With GW (G₀W₀@HSE06), we obtain for Ag2CdSnS4 (No. 6) (start: HSE06) a computed Eg of 0.76 eV. Calculations on C4H2O3 (No. 19) with HSE06 hybrid DFT yield a computed Eg of 4.33 eV. With HSE06 hybrid DFT, we obtain for Ra3MoN4 (Pbca) a computed Eg of 2.58 eV. With HSE06 hybrid DFT, we obtain for Zn18IrW17N36 (P1) a computed Eg of 0.49 eV. With r2SCAN meta-GGA, we obtain for Cu24RhTi3Mo4Se32 (I-42m) a computed Eg of 0.00 eV. With G0W0 with spin-orbit coupling, we obtain for epsilon-InSe (P-6m2) a computed Eg of 1.39 eV. Measurements on InSe (P-6m2) find a band gap of 1.31 eV (4 K, near-band-edge photoluminescence peak). With HSE06 hybrid DFT, we obtain for SrMgF4 (strontium magnesium fluoride) (No. 36) a computed Eg of 9.21 eV. With HSE06 hybrid DFT, we obtain for delafossite silver aluminate (No. 166) a computed Eg of 2.81 eV. Experiment gives it a band gap of 3.2 eV (3-layer polytype, powder, diffuse reflectance). Calculations on WO2Cl2 (tungsten dichloride dioxide) (No. 26) with HSE06 hybrid DFT yield a computed Eg of 3.26 eV. Experiment gives WO2Cl2 (Cc) a band gap of 2.8 eV (UV-vis diffuse reflectance). With DD-RSH-CAM with spin-orbit coupling, we obtain for Ag2TeS3 (No. 9) a computed Eg of 2.16 eV. Calculations on Ti15GeS32 (No. 166) with r2SCANh yield a computed Eg of 0.40 eV. With r2SCAN meta-GGA, we obtain for Cd3BeS4 (No. 121) a computed Eg of 2.15 eV. With G0W0 with spin-orbit coupling, we obtain for MgZnSnO4 (P4122) a computed Eg of 4.73 eV. Calculations on Y2Ni4GaGe3 (No. 115) with r2SCAN+rVV10 yield a computed Eg of 0.00 eV. Calculations on Ag24MnP24S23 (No. 1) with HSE06 hybrid DFT yield a computed Eg of 0.69 eV. With HSE06 hybrid DFT, we obtain for TiSn3O8 (No. 71) a computed Eg of 3.83 eV. Calculations on Ag2In2Te3S (C2) with DD-RSH-CAM with spin-orbit coupling yield a computed Eg of 1.17 eV. Calculations on NaInW2O8 (sodium indium tungstate) (No. 13) with r2SCAN meta-GGA yield a computed Eg of 3.70 eV. Calculations on KBa2Pd (No. 164) with r2SCAN+rVV10 yield a computed Eg of 0.00 eV. Calculations on Mo4Ni2N (Fd-3m) with r2SCAN meta-GGA yield a computed Eg of 0.00 eV. Calculations on Cu8Au (No. 139) with r2SCAN meta-GGA yield a computed Eg of 0.00 eV. With r2SCAN meta-GGA, we obtain for AgSi23O48 (No. 1) a computed Eg of 0.93 eV. With HSE06 hybrid DFT, we obtain for Ba3Bi2Se6 (No. 12) a computed Eg of 1.62 eV. With HSE06 hybrid DFT, we obtain for MgSi2B2O8 (P-1) a computed Eg of 6.63 eV.